DFT results

When rhombohedral scandium aluminate (R32) (ordered R32 structure with 88% unlike-atom pairs) is calculated with PBEsol, the conduction-band effective mass is 0.99 m_0.
We ran PBE on rhombohedral LuBiAl2O6 (R3) (biaxial ε_∥ = -1.2%, (0001) plane) and found that its directionally averaged hole effective mass (harmonic mean) is 1.647 m_0, its elastic strain energy is 4.525 meV per atom and its average in-plane stress (tensile positive) is -5.302 GPa.
We ran r2SCAN on CsGa7 (R-3m) (-1% uniaxial strain along [0001]) and found that its theoretical electronic band gap is 0.00 eV.
We ran LDA on fluorite-type tin dioxide and found that its ΔE_f is -1.79 eV atom⁻¹. In experiments on SnO2 (tetragonal, P42/mnm), the formation enthalpy is -577.63 kJ/mol, or -1.9956 eV/atom (298 K).
We ran HSE06 on trigonal Cu2GaAlO4 (P-3m1) and found that its theoretical electronic band gap is 2.67 eV. Measurements on CuAl0.5Ga0.5O2 (alloy, R-3m) find a band gap of 2.84 eV (optical absorption).
We ran r2SCAN on Y3Sc2InN6 (P3m1) and found that its theoretical electronic band gap is 0.87 eV.
We ran PBE on rhombohedral LaAlO3 (R-3c) (+1.6% biaxial strain in the (0001) plane, other dimensions held) (remark: doubtful) and found that its directionally averaged hole effective mass (harmonic mean) is 1.095 m_0.
We ran PBEsol on trigonal AlNb4VN6 (P3m1) and found that its density ρ is 7.508 g/cc, its avg. NN distance r_NN is 2.113 Å, its a-axis length is 2.980 Å, its unit-cell edge length c is 15.35 Å and its mean Al-site bond distance (CN = 6) is 2.052 Å.
We ran r2SCAN on hexagonal NbAl (P-6m2) and found that its average DOS within approximately ±0.2 eV of the Fermi level is 0.582 states/eV per atom and its average band velocity magnitude at E_F is 5.330 10⁵ m/s.
When cubic SrEuTi2O6 (Fm-3m) (P = 6 GPa) is calculated with PET-OMat-S (machine-learned potential), the volume per atom is 11.8 Å³ per atom.
When SrCo3O4 (P1) is calculated with PBE+U, the ΔE_f is -1.58 eV atom⁻¹.
We ran PET-OMAD-S+D3(BJ) (machine-learned potential) on W2Se3Te (P-3m1) (P-3m1 order with 24% unlike pairs) and found that its ΔE_f is -0.42 eV atom⁻¹.
When trigonal Cd2Sn2S3Te (P3m1) is calculated with PET-OMat-S (machine-learned potential), the minimum optical phonon frequency ω_min at the Γ point (imaginary modes negative) is 29.91 cm-1.
We ran SevenNet-l3i5+D3(BJ) (machine-learned potential) on monoclinic copper diphosphide (P2_1/c) (biaxial ε_∥ = +0.5%, (010) plane) and found that its elastic strain energy is 0.296 meV per atom and its average in-plane stress (tensile positive) is 0.595 GPa.
We ran rSCAN on cubic SrF2 (Fm-3m) (+2% biaxial strain in the (110) plane) and found that its elastic strain energy is 4.157 meV per atom and its average in-plane stress (tensile positive) is 2.448 GPa.
When orthorhombic selenium (Pbam) is calculated with PBE+D3(BJ), the average DOS within approximately ±0.2 eV of the Fermi level is 0.489 states/eV per atom, the modulus of rigidity (Hill average) is 17.72 GPa, the Young's modulus (Voigt–Reuss–Hill average) is 48.16 GPa and the relative energy vs. the P3221 polymorph is 101.9 meV per atom. Measurements on Se (amorphous) find a shear modulus of 3.69 GPa (derived from measured elastic constants) and a Young's modulus of 9.62 GPa.